Calculated properties

Ti3MoSi4 (space group Pm) by GGA-PBE → length of lattice vector a 4.975 Å, b lattice parameter 3.667 Å, c 6.437 Å, density ρ 4.976 g/cm³, average distance from each atom to its closest neighbor 2.474 Å, lattice angle β of the conventional cell 90.61 °
HfTiBN (space group R3m), -0.5% biaxial strain in the (0001) plane by GGA-PBE → length of lattice vector a 3.175 Å, c 15.97 Å, density ρ 8.979 g/cm³, average distance from each atom to its closest neighbor 2.235 Å, minimum distance from Ti to its nearest neighbors 2.219 Å, longest Ti–neighbour distance in the first coordination sphere 2.242 Å
SnWS2Se2 (space group P2/m) by LDA → electronic density of states near the Fermi level (within about 0.2 eV) 0.408 states/eV per atom
GeCSe4 (space group Cc), +3.38% shear strain between [100] and [010] by HSE06@PBE → theoretical VBM–CBM gap 1.99 eV
MoO2 (space group I41/amd) by r²SCAN+D3(BJ) → mean atomic volume 12.9 Å³/atom [expt.: MoO2 (P21/c): volume = 10.83 Å³/atom (diffraction)]
ZrSiO4 (space group I41/amd), +3% biaxial strain parallel to (100) by GGA-PBE (remark: doubtful) → average electron effective mass 2.98 m_e
Sr2RuSnO6 (space group C2/m), uniaxial strain ε = +1% along [001] by GGA-PBE → electronic density of states near the Fermi level (within about 0.2 eV) 0.503 states/eV per atom, spin polarization near the Fermi level -99.84 %, maximum spin magnetic moment on a single atom 1.397 μB, strain energy 0.756 meV per atom, axial stress under uniaxial loading (tensile positive) 1.952 GPa
CrMoO6 (space group P4mm) by GGA-PBEsol (remark: doubtful) → c 4.194 Å
Mo3P (space group I-42m), (001)-plane biaxial strain: +1%, cell clamped out of plane by GGA-PBE → average distance from each atom to its closest neighbor 2.488 Å, minimum distance from Mo to its nearest neighbors 2.457 Å, longest Mo–neighbour distance in the first coordination sphere 3.226 Å
Si3Ge2Sn (space group P3m1), +0.5% biaxial strain parallel to (0001) by GFN1-xTB (tight binding) → wavenumber of the lowest-lying optical phonon at the Brillouin zone centre (negative if imaginary) 38.61 1/cm
Fe2PtPd3Ni2 (space group Pmm2), +1.6% biaxial strain parallel to (001) by SevenNet-l3i5 (machine-learned potential) → mean atomic volume 13.8 Å³/atom
La5Fe4Ni2Zn11 (space group Cmmm) by GGA-PBE → mean atomic volume 18.7 Å³/atom
In6N5As (space group Cm) by GGA-PBE → mean atomic volume 17.9 Å³/atom
WReS2Te2 (space group Pm) by PBE+D3(BJ) → E_form -0.34 eV per atom
MgSnO2 (space group P4mm), pressure: 2 GPa by PBE+D3(BJ) → relative volume change -5.726 %
TiMoSi2 (space group P21/m), uniaxial strain ε = -1.2% along [001] by MACE-MPA-0 (machine-learned potential) (remark: doubtful: it relaxed to a cell whose proportions differ from the given one's by over 8%) → strain energy 0.875 meV per atom, axial stress under uniaxial loading (tensile positive) -1.600 GPa
SrFe4Pb2 (space group I4/mcm) by GGA-PBE → net magnetic moment μ 1.38 Bohr magnetons per atom
HfTiFe2H2 (space group Amm2), -1.6% biaxial strain parallel to (001) by GGA-PBE → longest Hf–neighbour distance in the first coordination sphere 2.365 Å, strain perpendicular to the (001) plane 1.545 %
NiZnSn2 (space group P-3m1), -1.5% biaxial strain parallel to (11-20) by GGA-PBEsol → mean atomic volume 18.4 Å³/atom
CdS (space group F-43m), cell parameters taken from CdSe by SevenNet-l3i5 (machine-learned potential) → polycrystalline shear modulus in the Voigt-Reuss-Hill approximation 18.24 GPa, aggregate Young's modulus Y (VRH) 44.73 GPa, single-crystal elastic constant C11 44.13 GPa, single-crystal elastic constant C12 18.77 GPa, single-crystal elastic constant C44 23.27 GPa, Poisson's ratio from the Hill-averaged bulk and shear moduli 0.226 [expt.: unstrained CdS (P63mc): Young's modulus = 45 GPa, Poisson's ratio = 0.364 (isotropic average of measured elastic constants); unstrained CdS (hexagonal, P63mc): shear modulus = 15 GPa (polycrystal, 293 K)]
CdPbSSe (space group Pmm2) by GGA-PBEsol → mean atomic volume 31.2 Å³/atom
InGaAl2N4 (space group P-42m) by PET-OMAD-S (machine-learned potential) → E_form -0.85 eV per atom
MgZn (space group P-6m2), -0.75% biaxial strain parallel to (0001) by r²SCAN → electronic density of states near the Fermi level (within about 0.2 eV) 0.281 states/eV per atom, average v_F 11.15 10⁵ m/s, strain energy 0.624 meV per atom, mean in-plane stress σ_∥ (positive = tensile) -0.789 GPa
InScN2 (space group R3m) by LDA → average electron effective mass 0.20 m_e